Computed values

InS3 [P1]
functional: HSE06+D3(BJ)
theoretical bandgap: 1.96 eV

TiAlSi [P-62m]
functional: DFT-PBEsol
volume: 14.8 Å3/atom

CsNa2CuO2 [I4/mmm]
functional: PET-MAD-S 1.6+D3(BJ) (machine-learned potential)
incompressibility: 42 GPa

TiCu2Si [P4/mmm]
functional: HSEsol
frequency of the lowest Γ-point optical mode (negative values denote imaginary frequencies): 122.0 cm⁻¹

Ir4Ni [R-3m]
functional: DFT-r2SCAN
frequency of the lowest Γ-point optical mode (negative values denote imaginary frequencies): 69.42 cm⁻¹

TiPd7 [Fm-3m], biaxially strained by +1.5% in the (001) plane
functional: EAM (force field)
remark: without LO-TO splitting
highest-frequency Γ mode without LO–TO splitting: 269 cm⁻¹

Ba4AsCl5 [Immm]
functional: r2SCAN+D3(BJ)-ATM
ΔHf: -2.59 eV/atom

α-quartz silica
functional: PET-OMAD-S (machine-learned potential)
volume: 12.9 Å3/atom
measured: volume = 12.55 Å³/atom (diffraction)

CrMn2Ga [Fm-3m], +2.4% biaxial strain in the (001) plane, other dimensions held
functional: r2SCAN+SOC
remark: doubtful: the run may have ended in a false, metastable or unconverged electronic or spin state
net magnetization: 2.86 μB/atom

InGa5N5Sb [P3m1]
functional: DFT-PBEsol
volume: 14.5 Å3/atom

TaRuBi [F-43m]
functional: DFT-PBEsol
frequency of the lowest Γ-point optical mode (negative values denote imaginary frequencies): 138.0 cm⁻¹
optical birefringence (extraordinary minus ordinary): 0.000

CaInAlF6 [P312]
functional: DFT (LDA)
volume: 15.8 Å3/atom

Y2AlSi2 [Immm], biaxially strained by +1% in the (001) plane
functional: DFT-r2SCAN
volume: 20.7 Å3/atom
measured: unstrained Y2AlSi2 (Immm): volume = 20.17 Å³/atom (diffraction)

MoW2Co [Ama2]
functional: DFT-r2SCAN
theoretical bandgap: 0.00 eV

CaMg5Se6 [C2/m]
functional: DFT (LDA)
hole conductivity effective mass (directional harmonic mean): 0.344 mₑ

LuSbO4 [P2_1/c]
functional: DFT-HSE06
theoretical minimum vertical band gap: 3.907 eV